Calculated properties

Compound, Space group, Theory, Average volume per atom [Å3/atom], observed
PrPt2, Fd-3m, revPBE+D3, 19, volume 19.09 Å³/atom (diffraction)